{"formula": "rhombohedral Al₄Br₇", "sg": "R3̄m", "xc": "HSE06@PBE", "calculated smallest direct gap [eV]": 3.239}
{"formula": "cubic indium(III) nitride", "sg": "F4̄3m", "xc": "PBE+SOC", "bulk modulus [GPa]": 111, "experiment": "InN (wurtzite, P63mc): bulk modulus 139 GPa (from measured elastic constants)"}
{"formula": "ZrPtS4", "sg": "P2/m", "case": "+1% uniaxial strain along [010]", "xc": "PBE+D3(BJ)", "calculated band gap [eV]": 0.56}
{"formula": "tetragonal TiVC₂", "sg": "P4/mmm", "xc": "GGA-PBEsol", "bulk modulus [GPa]": 296}
{"formula": "BaCaHf2O6", "sg": "P4/mmm", "case": "at 10 GPa", "xc": "LAK", "calculated band gap [eV]": 4.57}
{"formula": "full-Heusler TiFe₂Sn", "case": "-1.6% biaxial strain in the (001) plane", "xc": "PET-OMat-S (machine-learned potential)", "volume [Å³ per atom]": 13.5, "experiment": "unstrained TiFe2Sn (Fm-3m): volume 14.01 Å³/atom (diffraction)"}
{"formula": "trigonal Cd₂FeClBr₅", "sg": "P3m1", "case": "-2.25% biaxial strain in the (0001) plane", "xc": "rVV10", "net magnetic moment [μB per atom]": 0.44}
{"formula": "cubic Y₆AlGaC₂", "sg": "Fm3̄m", "xc": "rev-vdW-DF2", "volume [Å³ per atom]": 23.0}